1. Al3InSb2As2 (Pmm2): PBEsol calculated largest energy gap near the Fermi level 0.374 eV, calculated electronic gap between occupied and empty levels 0.374 eV
2. Be3Te2S (Cc): LDA calculated largest energy gap near the Fermi level 1.893 eV, calculated electronic gap between occupied and empty levels 1.893 eV
3. Al3BN4 (Cmc2_1), V_B^× center, 32-site supercell: PBE (remark: doubtful: the moment doesn't fit the electron count, so bands are partly filled on this k-mesh) calculated largest energy gap near the Fermi level 2.732 eV, calculated electronic gap between occupied and empty levels 0.000 eV
4. NaInOS (Pmm2), neutral In-on-Na antisite, 32-atom cell: HSE06@PBE calculated largest energy gap near the Fermi level 1.052 eV, calculated electronic gap between occupied and empty levels 1.052 eV
5. Hf3Ge3N8 (R3): HSE06@PBE calculated largest energy gap near the Fermi level 2.239 eV, calculated electronic gap between occupied and empty levels 2.239 eV
6. low cristobalite (silica), F_i^× center, 24-site supercell: PBE calculated largest energy gap near the Fermi level 5.455 eV, calculated electronic gap between occupied and empty levels 0.338 eV; vs lab value: undoped SiO2 (phase not stated): band gap 9.0 eV (300 K)
7. MgCdSn2O6 (R3), N_O center (4-fold site), 16.7% N-doped: HSE06@PBE (remark: doubtful) calculated largest energy gap near the Fermi level 1.569 eV
8. tungstenite (tungsten disulfide) (P6_3/mmc), As_S center, 1-in-16 doping, with +3% equibiaxial strain parallel to (0001): PBE+D3(BJ) (remark: doubtful) calculated largest energy gap near the Fermi level 0.294 eV; vs lab value: undoped WS2 (layer-type, P63/mmc): band gap 1.35 eV
9. Hg2ZnTe3 (C2), Hg_Zn^× center, 24-atom supercell, -2% in-plane biaxial strain, (100)-oriented in the ordered crystal's frame: HSE06 calculated largest energy gap near the Fermi level 0.843 eV, calculated electronic gap between occupied and empty levels 0.843 eV
10. rock-salt aluminum nitride, Ga_Al center, 1 in every 16 substituted: PBE0@PBE calculated largest energy gap near the Fermi level 5.784 eV, calculated electronic gap between occupied and empty levels 5.784 eV; vs lab value: undoped AlN (hexagonal, P63mc): band gap 5.9 eV (293 K)
11. Ga4PAs2Sb (I-4): r²SCAN calculated largest energy gap near the Fermi level 0.866 eV, calculated electronic gap between occupied and empty levels 0.866 eV
12. ordered In0.5Ga0.5S (Pmn2_1): PBEsol calculated largest energy gap near the Fermi level 1.329 eV, calculated electronic gap between occupied and empty levels 1.329 eV
13. rhombohedral Al4C3 (R-3m), neutral C vacancy (6-fold site), under +1.5% of biaxial strain in the (0001) plane, 49-atom cell: HSEsol (remark: doubtful) calculated largest energy gap near the Fermi level 0.811 eV; vs lab value: undoped Al4C3 (R-3m): band gap 2.3 eV (single crystal, optical absorption)
14. GaAlO3 (R32), neutral O vacancy (site 2 of 2), 40-atom cell: HSE06 calculated largest energy gap near the Fermi level 4.300 eV, calculated electronic gap between occupied and empty levels 4.300 eV; vs lab value: GaAlO3 (alloy, R-3c): band gap 6.45 eV (film, XPS energy-loss onset)
15. ordered In1.5Ga0.5O3 (R3): HSE06@PBE calculated largest energy gap near the Fermi level 2.600 eV, calculated electronic gap between occupied and empty levels 2.600 eV
16. ScAl2N3 (Immm): HSE06 calculated largest energy gap near the Fermi level 2.578 eV, calculated electronic gap between occupied and empty levels 2.578 eV
17. NaLuO2 (I4_1/amd), Li_Na center, 1 in every 8 substituted: vdW-DF-cx calculated largest energy gap near the Fermi level 3.889 eV, calculated electronic gap between occupied and empty levels 3.889 eV
18. Y4MgZnSe8 (I-4m2): PBE calculated largest energy gap near the Fermi level 0.688 eV, calculated electronic gap between occupied and empty levels 0.688 eV
19. SnGe2SeTe2 (P3m1): PBE calculated largest energy gap near the Fermi level 0.549 eV, calculated electronic gap between occupied and empty levels 0.549 eV
20. In2AlGaSb3As (P1), Sn_In center (next to 1 As and 3 Sb), 1 in every 8 substituted: r²SCAN calculated largest energy gap near the Fermi level 0.331 eV, calculated electronic gap between occupied and empty levels 0.000 eV
21. Sr3AlAs3 (Cmce), Ga_Al center, 1 in every 4 substituted: HSE06@PBE calculated largest energy gap near the Fermi level 1.506 eV, calculated electronic gap between occupied and empty levels 1.506 eV
22. Cs2YAgF6 (Fm-3m), Au_Ag center, 1 in every 4 substituted: PBEsol calculated largest energy gap near the Fermi level 1.858 eV, calculated electronic gap between occupied and empty levels 1.858 eV
23. Ti2NbVO8 (P1), v_O^× center (next to 2 Nb and 1 Ti), 36-site supercell: HSEsol calculated largest energy gap near the Fermi level 2.229 eV, calculated electronic gap between occupied and empty levels 0.877 eV, net spin magnetic moment per cell 6 μB, maximum atom-resolved spin moment 1.335 μB
24. lead scandium niobate (Amm2), V_O^× center (next to 1 Nb), 30-site supercell: r2SCAN+rVV10 calculated largest energy gap near the Fermi level 1.661 eV, calculated electronic gap between occupied and empty levels 0.462 eV; vs lab value: undoped Pb2ScNbO6 (alloy, Pm-3m): band gap 3.2 eV (optical absorption edge)
25. demicheleite-(Br) (bismuth sulfobromide): r2SCAN+rVV10 calculated largest energy gap near the Fermi level 2.297 eV, calculated electronic gap between occupied and empty levels 2.297 eV; vs lab value: band gap 1.88 eV (SbSI type)
26. ordered Ga0.5Al0.5As (P3m1), V_As^× center (site 5 of 6), 36-site supercell: HSEsol (remark: doubtful) calculated largest energy gap near the Fermi level 0.638 eV, net spin magnetic moment per cell 1 μB, maximum atom-resolved spin moment 0.124 μB
27. spinel CdAl2O4 (Fd-3m), Zn substituting for Cd, 1 in 8: PBE calculated largest energy gap near the Fermi level 2.784 eV, calculated electronic gap between occupied and empty levels 2.784 eV
28. ScGaAl2O6 (R3), neutral Ga-on-Al antisite (site 1 of 2), 40-atom cell: PBE calculated largest energy gap near the Fermi level 4.048 eV, calculated electronic gap between occupied and empty levels 4.048 eV
29. ordered Ge1.5Si1.5N4 (P-6): optB86b-vdW calculated largest energy gap near the Fermi level 3.301 eV, calculated electronic gap between occupied and empty levels 3.301 eV
30. Si2GeN4 (P21/m), neutral Ge-on-Si antisite (site 1 of 2), 28-atom cell: r²SCAN calculated largest energy gap near the Fermi level 4.216 eV, calculated electronic gap between occupied and empty levels 4.216 eV
31. Mg2HfSiO6 (R3), Sb_Hf center, 1 in every 4 substituted: PBE0@PBE calculated largest energy gap near the Fermi level 3.006 eV, calculated electronic gap between occupied and empty levels 2.017 eV, net spin magnetic moment per cell 1 μB, maximum atom-resolved spin moment 0.222 μB
32. InAlSb2 (P3m1), Zn substituting for In, 11.1% Zn: AM05 calculated largest energy gap near the Fermi level 0.360 eV, calculated electronic gap between occupied and empty levels 0.000 eV